HSE06@PBE gives anatase-type zirconium(IV) oxide (space group No. 141) (under uniaxial strain of +3% in the [001] direction, other dimensions fixed) a theoretical minimum direct energy gap of 6.147 eV. Experiment gives unstrained ZrO2 (monoclinic, P21/c) a smallest direct gap of 5.3 eV (electron energy loss spectroscopy).

DFT (PBEsol) predicts that monoclinic WGeSi2O8 (space group No. 12) (+1% [010] uniaxial strain) has an a-axis length of 8.693 Å, a unit-cell edge length b of 5.875 Å, a lattice parameter c of 4.346 Å, a volumetric mass density of 6.596 g/cm^3, an average nearest-neighbor distance of 1.826 Å and a shortest center-to-vertex distance in the W coordination polyhedron of 1.961 Å.

DFT (r2SCAN) gives zinc-blende cadmium(II) selenide a G_VRH of 15.38 GPa, an isotropic Young's modulus in the Voigt–Reuss–Hill (VRH) scheme of 42.00 GPa, an elastic stiffness c11 of 63.44 GPa, an elastic stiffness c12 of 46.23 GPa and an elastic stiffness c44 of 22.68 GPa. Experimentally, CdSe (F-43m) has a Young's modulus of 53 GPa (film, on GaSb (211)B substrate, nanoindentation). Experimentally, CdSe (P63mc) has a shear modulus of 15.3 GPa.

DFT (LDA) gives tetragonal CdPbS2 (space group No. 123) (remark: without LO-TO splitting) a highest optical phonon frequency at Γ of 221 1/cm.

DFT (PBEsol) predicts that cubic ferrous chromite (space group No. 227) (+1% equibiaxial strain in (001)) has a volumetric mass density of 5.214 g/cm^3, an average nearest-neighbor distance of 1.961 Å, a shortest center-to-vertex distance in the Fe coordination polyhedron of 1.954 Å, a longest Fe–X distance (X = first-shell neighbor) of 1.954 Å and a lattice strain Δd/d_0 of the (001) planes of -1.161 %. Measurements on unstrained FeCr2O4 (Fd-3m) find a density of 5.09 g/cm³ (293 K).

hybrid DFT (HSE06) predicts that cubic CsRbMnH6 (space group No. 216) (using the CsKMnH6 cell parameters) has a max. atomic spin moment m_s of 2.400 μB.

DFT (PBE) gives rock-salt tin antimonide (+1% [111] uniaxial strain) (remark: doubtful: the k-mesh, or the interpolation on it, may be too coarse) a density of states within about 0.2 eV of the Fermi energy of 0.472 states/eV per atom and a mean Fermi velocity ⟨v_F⟩ of 13.09 10⁵ m/s.

DFT (PBEsol) predicts that rhombohedral NaCrSe2 (space group No. 166) (sheared by +1.5% between the [0001] and [1-100] axes) (remark: without LO-TO splitting) has a highest optical phonon frequency at Γ of 265 1/cm.

PET-OMAD-S (machine-learned potential) gives monoclinic CdInS2Br (space group No. 12) a lowest q = 0 optical phonon frequency ν_opt (minus sign if imaginary) of 38.52 1/cm.

DFT (PBE) gives monoclinic ordered Sn0.25Si0.25Ge0.5 (space group No. 6) a cell volume per atom of 25.6 Å³/atom.

DFT (PBEsol) predicts that monoclinic KFeTe2 (space group No. 15) (+1.5% equibiaxial strain in (010)) (remark: doubtful: it includes the strain energy of another functional's geometry) has an E(ε) − E(0) of 7.297 meV/atom.

DFT (LDA) predicts that hexagonal Al2NP (space group No. 187) (remark: without LO-TO splitting) has a highest optical phonon frequency at Γ of 721 1/cm.

DFT (PBE) gives tetragonal Pd5B (space group No. 139) (-2.4% [110] uniaxial strain) a density of states within about 0.2 eV of the Fermi energy of 0.755 states/eV per atom, an E(ε) − E(0) of 4.673 meV/atom and a uniaxial stress (tension positive) of -4.121 GPa.

DFT (PBEsol) gives w-BN (space group P63mc) a cell volume per atom of 5.9 Å³/atom. Experiment gives BN (F-43m) a volume of 5.91 Å³/atom (diffraction).

PBE+D3(BJ) predicts that rhombohedral AuGaSSe (space group No. 160) has a density of states within about 0.2 eV of the Fermi energy of 0.181 states/eV per atom and a mean Fermi velocity ⟨v_F⟩ of 3.351 10⁵ m/s.

DFT (PBEsol) gives orthorhombic cadmium metatitanate (space group No. 62) a formation energy from the elements of -2.34 eV/atom. As measured, CdTiO3 (R-3) has a formation enthalpy of -1231 kJ/mol (298 K, Barin's thermochemical tables).

WC predicts that 2H-SiC (space group P63mc) (-1.5% uniaxial strain along [0001], other dimensions held) has a lowest q = 0 optical phonon frequency ν_opt (minus sign if imaginary) of 253.1 1/cm.

DFT (r2SCAN) gives orthorhombic iron(III) oxyfluoride (space group No. 31) a theoretical VBM–CBM gap of 1.76 eV.

DFT (r2SCAN) predicts that trigonal ordered Sc0.5In0.5N (space group No. 156) (-2% equibiaxial strain in (0001)) has a cell volume per atom of 14.7 Å³/atom.

DFT (r2SCAN) gives trigonal InBP2 (space group No. 156) a lowest q = 0 optical phonon frequency ν_opt (minus sign if imaginary) of 88.69 1/cm.

PBE+D3(BJ) predicts that orthorhombic disilver sulfate (remark: doubtful) has a directionally averaged hole effective mass (harmonic mean) of 1.280 m_e.

SCAN gives orthorhombic TiSi2O6 (space group No. 21) (remark: doubtful: it includes the strain energy of another functional's geometry) a formation energy from the elements of -3.13 eV/atom.

DFT (LDA) predicts that rhombohedral CuPF4 (space group No. 166) has a cell volume per atom of 11.2 Å³/atom.

hybrid DFT (HSE06) gives a sheet of SnPbSSe (remark: doubtful) a theoretical VBM–CBM gap of 1.39 eV.

rigid-ion Morse (force field) gives MgZr2O5 (space group Cmcm) a G_VRH of 68.69 GPa, an isotropic Young's modulus in the Voigt–Reuss–Hill (VRH) scheme of 180.5 GPa, a polycrystalline Poisson's ratio ν (Hill average) of 0.314, a polycrystalline longitudinal elastic wave velocity v_l of 7.665 km/s, a transverse elastic wave velocity in the polycrystal of 3.993 km/s and a θ_D from elastic constants of 554.4 K.

DFT (PBE) gives orthorhombic ordered WGe0.6Si1.4 (space group No. 42) (+1% [100] uniaxial strain) a longest Ge–X distance (X = first-shell neighbor) of 2.714 Å and a mean strain normal to the load axis of -0.136 %.

HSE06@PBE gives trigonal ordered Ga0.5Al0.5N (space group No. 156) (+2% equibiaxial strain in (0001)) a theoretical VBM–CBM gap of 3.89 eV.

SevenNet-0 (machine-learned potential) gives tetragonal GeBiSbS4 (space group No. 119) (remark: without LO-TO splitting) a highest optical phonon frequency at Γ of 235 1/cm.

DFT (PBE) predicts that trigonal MnCd4S5 (space group No. 156) has a total magnetic moment per atom of 0.50 Bohr magnetons per atom.

PET-MAD-S 1.6 (machine-learned potential) gives trigonal In4AlBN6 (space group No. 156) a cell volume per atom of 13.1 Å³/atom.

DFT (PBE) predicts that rhombohedral Nb2Co3Ag (space group No. 166) has an a-axis length of 4.854 Å, a lattice parameter c of 12.59 Å, a volumetric mass density of 9.127 g/cm^3, an average nearest-neighbor distance of 2.576 Å, a shortest center-to-vertex distance in the Nb coordination polyhedron of 2.826 Å and a longest Nb–X distance (X = first-shell neighbor) of 3.089 Å.

DFT (PBE) predicts that hexagonal HoFe3B3 (space group No. 194) has an a-axis length of 3.438 Å and a lattice parameter c of 16.39 Å.